Computed values

- cubic lithium sulfide, ε_biax = +1.5% in the (110) plane: PBEsol on HSE06 bands + spin-orbit coupling electron mobility at 300 K (mean over directions) 120.4 cm²/(V s), electron mobility at 300 K (in the strained plane, on average) 122.9 cm²/(V s), electron mobility at 300 K (normal to the strained plane) 115.3 cm²/(V s)
- zinc blende ZnS in F-43m, #216, at p = 2.5 GPa: PBEsol on HSE06 bands + spin-orbit coupling electron mobility at 300 K (mean over directions) 478.8 cm²/(V s), hole mobility at 300 K (mean over directions) 54.54 cm²/(V s) [experimental value: ZnS (sphalerite, F-43m) at ambient pressure: electron mobility 180 cm²/(V s) (298 K); ZnS (β, zincblende, F-43m) at ambient pressure: hole mobility 10 cm²/(V s)]
- c-boron nitride, -1% uniaxial strain parallel to [110]: PBEsol on HSE06 bands + spin-orbit coupling electron mobility at 300 K (mean over directions) 1234 cm²/(V s), electron mobility at 300 K (along the stress) 1115 cm²/(V s), electron mobility at 300 K (across the stress, on average) 1293 cm²/(V s), hole mobility at 300 K (mean over directions) 502.9 cm²/(V s), hole mobility at 300 K (along the stress) 824.9 cm²/(V s), hole mobility at 300 K (across the stress, on average) 341.9 cm²/(V s) [experimental value: BN (zincblende, F-43m): electron mobility 200 cm²/(V s) (n-type, highest achieved, donor density 6e16 cm-3); unstrained BN (cubic, F-43m): hole mobility 500 cm²/(V s) (300 K)]
- niningerite (magnesium sulfide): PBEsol on HSE06 bands + spin-orbit coupling electron mobility at 300 K (mean over directions) 141.0 cm²/(V s), electron mobility at 300 K (along the stress) 141.0 cm²/(V s), electron mobility at 300 K (across the stress, on average) 141.0 cm²/(V s)
- zinc blende indium phosphide in F-43m, #216, +1% uniaxial strain parallel to [111]: PBEsol on HSE06 bands + spin-orbit coupling electron mobility at 300 K (mean over directions) 3796 cm²/(V s), electron mobility at 300 K (along the stress) 3891 cm²/(V s), electron mobility at 300 K (across the stress, on average) 3748 cm²/(V s), hole mobility at 300 K (mean over directions) 195.3 cm²/(V s), hole mobility at 300 K (along the stress) 96.47 cm²/(V s), hole mobility at 300 K (across the stress, on average) 244.8 cm²/(V s) [experimental value: unstrained InP (F-43m): hole mobility 150 cm²/(V s) (low-field); unstrained InP (sphalerite, F-43m): electron mobility 4600 cm²/(V s) (298 K)]
- cubic Ca₃NSb in Pm-3m, #221, +0.8% uniaxial strain parallel to [001]: PBEsol on HSE06 bands + spin-orbit coupling electron mobility at 300 K (mean over directions) 188.0 cm²/(V s), electron mobility at 300 K (along the stress) 264.2 cm²/(V s), electron mobility at 300 K (across the stress, on average) 149.9 cm²/(V s), hole mobility at 300 K (mean over directions) 266.6 cm²/(V s), hole mobility at 300 K (along the stress) 228.9 cm²/(V s), hole mobility at 300 K (across the stress, on average) 285.4 cm²/(V s)
- CuAu-ordered GaAlN₂, ε_biax = +1% in the (001) plane: PBEsol on HSE06 bands + spin-orbit coupling electron mobility at 300 K (mean over directions) 1050 cm²/(V s), electron mobility at 300 K (in the strained plane, on average) 1129 cm²/(V s), electron mobility at 300 K (normal to the strained plane) 890.6 cm²/(V s), hole mobility at 300 K (mean over directions) 45.63 cm²/(V s), hole mobility at 300 K (in the strained plane, on average) 46.94 cm²/(V s), hole mobility at 300 K (normal to the strained plane) 43.02 cm²/(V s) [experimental value: Al0.5Ga0.5N (alloy, P63mc): electron mobility 74 cm²/(V s) (film, 4.4e+18 carriers per cm³, n-type, Si-In co-doped); Al0.5Ga0.5N (alloy, wurtzite, P63mc): hole mobility 2.7 cm²/(V s) (film, 2.2e+17 carriers per cm³, p-type, Mg-doped, on AlN/sapphire template)]
- zinc blende cadmium sulfide: PBEsol on HSE06 bands + spin-orbit coupling electron mobility at 300 K (mean over directions) 384.6 cm²/(V s), electron mobility at 300 K (in the strained plane, on average) 384.6 cm²/(V s), electron mobility at 300 K (normal to the strained plane) 384.6 cm²/(V s), hole mobility at 300 K (mean over directions) 30.24 cm²/(V s), hole mobility at 300 K (in the strained plane, on average) 30.24 cm²/(V s), hole mobility at 300 K (normal to the strained plane) 30.24 cm²/(V s) [experimental value: electron mobility 20 cm²/(V s) (sphalerite); CdS (hexagonal, P63mc): hole mobility 50 cm²/(V s) (300 K, highest reported)]
- Zn2STe in P3m1, -1% biaxial strain in the (0001) plane: PBEsol on HSE06 bands + spin-orbit coupling electron mobility at 300 K (mean over directions) 462.8 cm²/(V s), electron mobility at 300 K (in the strained plane, on average) 439.8 cm²/(V s), electron mobility at 300 K (normal to the strained plane) 509.0 cm²/(V s), hole mobility at 300 K (mean over directions) 163.0 cm²/(V s), hole mobility at 300 K (in the strained plane, on average) 229.7 cm²/(V s), hole mobility at 300 K (normal to the strained plane) 29.66 cm²/(V s)
- rhombohedral AlBN₂ in R3m, #160: PBEsol on HSE06 bands + spin-orbit coupling electron mobility at 300 K (mean over directions) 267.3 cm²/(V s), electron mobility at 300 K (in the basal plane) 217.7 cm²/(V s), electron mobility at 300 K (along c) 366.4 cm²/(V s), electron mobility at 300 K (in the strained plane, on average) 292.1 cm²/(V s), electron mobility at 300 K (normal to the strained plane) 217.7 cm²/(V s), hole mobility at 300 K (mean over directions) 38.91 cm²/(V s)
- rock-salt BaTe in Fm-3m, -0.75% uniaxial strain along [110]: PBEsol on HSE06 bands + spin-orbit coupling electron mobility at 300 K (mean over directions) 56.96 cm²/(V s), electron mobility at 300 K (along the stress) 56.99 cm²/(V s), electron mobility at 300 K (across the stress, on average) 56.94 cm²/(V s), hole mobility at 300 K (mean over directions) 40.69 cm²/(V s), hole mobility at 300 K (along the stress) 43.31 cm²/(V s), hole mobility at 300 K (across the stress, on average) 39.39 cm²/(V s)
- rhombohedral MgZnO₂ in R-3m, #166: PBEsol on HSE06 bands + spin-orbit coupling electron mobility at 300 K (mean over directions) 231.3 cm²/(V s), electron mobility at 300 K (in the basal plane) 220.0 cm²/(V s), electron mobility at 300 K (along c) 253.9 cm²/(V s), electron mobility at 300 K (in the strained plane, on average) 220.0 cm²/(V s), electron mobility at 300 K (normal to the strained plane) 253.9 cm²/(V s)
- YScAl2N4 in R-3m: PBEsol on HSE06 bands + spin-orbit coupling electron mobility at 300 K (mean over directions) 372.4 cm²/(V s), electron mobility at 300 K (in the basal plane) 367.2 cm²/(V s), electron mobility at 300 K (along c) 382.7 cm²/(V s), hole mobility at 300 K (mean over directions) 278.7 cm²/(V s), hole mobility at 300 K (in the basal plane) 161.3 cm²/(V s), hole mobility at 300 K (along c) 513.3 cm²/(V s)
- cubic aluminum antimonide in F-43m, #216: PBEsol on HSE06 bands + spin-orbit coupling electron mobility at 300 K (mean over directions) 342.0 cm²/(V s), electron mobility at 300 K (along the stress) 342.0 cm²/(V s), electron mobility at 300 K (across the stress, on average) 342.0 cm²/(V s), hole mobility at 300 K (mean over directions) 463.7 cm²/(V s), hole mobility at 300 K (along the stress) 463.7 cm²/(V s), hole mobility at 300 K (across the stress, on average) 463.7 cm²/(V s) [experimental value: electron mobility 200 cm²/(V s) (298 K), hole mobility 0.042 m²/(V s), or 420 cm²/(V s) (300 K, pure)]
- rock salt barium selenide in Fm-3m, #225, ε_biax = -2% in the (001) plane: PBEsol on HSE06 bands + spin-orbit coupling electron mobility at 300 K (mean over directions) 45.80 cm²/(V s), electron mobility at 300 K (in the strained plane, on average) 46.35 cm²/(V s), electron mobility at 300 K (normal to the strained plane) 44.68 cm²/(V s)
- cubic zinc oxide in F-43m, #216, at p = 15 GPa: PBEsol on HSE06 bands + spin-orbit coupling electron mobility at 300 K (mean over directions) 185.5 cm²/(V s) [experimental value: ZnO (wurtzite, P63mc) at ambient pressure: electron mobility 200 cm²/(V s) (bulk)]
- rhombohedral B₂PSb in R3m, #160, +1.5% uniaxial strain parallel to [0001]: PBEsol on HSE06 bands + spin-orbit coupling electron mobility at 300 K (mean over directions) 514.5 cm²/(V s), electron mobility at 300 K (along the stress) 632.4 cm²/(V s), electron mobility at 300 K (across the stress, on average) 455.6 cm²/(V s)
- AlH3 in R-3c, -1% biaxial strain in the (10-10) plane: PBEsol on HSE06 bands + spin-orbit coupling electron mobility at 300 K (mean over directions) 612.6 cm²/(V s), electron mobility at 300 K (in the strained plane, on average) 703.8 cm²/(V s), electron mobility at 300 K (normal to the strained plane) 430.3 cm²/(V s), hole mobility at 300 K (mean over directions) 19.48 cm²/(V s), hole mobility at 300 K (in the strained plane, on average) 23.56 cm²/(V s), hole mobility at 300 K (normal to the strained plane) 11.34 cm²/(V s)
- CuAu-I GaAlAs₂, +1.6% uniaxial strain parallel to [001]: PBEsol on HSE06 bands + spin-orbit coupling electron mobility at 300 K (mean over directions) 1381 cm²/(V s), electron mobility at 300 K (along the stress) 1533 cm²/(V s), electron mobility at 300 K (across the stress, on average) 1305 cm²/(V s), hole mobility at 300 K (mean over directions) 312.5 cm²/(V s), hole mobility at 300 K (along the stress) 253.4 cm²/(V s), hole mobility at 300 K (across the stress, on average) 342.0 cm²/(V s)
- CaAlSiH in P3m1: PBEsol on HSE06 bands + spin-orbit coupling (remark: doubtful) electron mobility at 300 K (mean over directions) 160.4 cm²/(V s), electron mobility at 300 K (in the basal plane) 217.8 cm²/(V s), electron mobility at 300 K (along c) 45.46 cm²/(V s), electron mobility at 300 K (in the strained plane, on average) 217.8 cm²/(V s), electron mobility at 300 K (normal to the strained plane) 45.46 cm²/(V s)
- rutile tin dioxide, at p = 3 GPa: PBEsol on HSE06 bands + spin-orbit coupling electron mobility at 300 K (mean over directions) 324.4 cm²/(V s), electron mobility at 300 K (in the basal plane) 275.2 cm²/(V s), electron mobility at 300 K (along c) 422.8 cm²/(V s) [experimental value: SnO2 (P42/mnm): electron mobility 260 cm²/(V s) (single crystal, undoped); SnO2 (P42/mnm) at ambient pressure: electron mobility 240 cm²/(V s) (single crystal, 295 K, Hall mobility, Hall effect), electron mobility 240 cm²/(V s) (approximate)]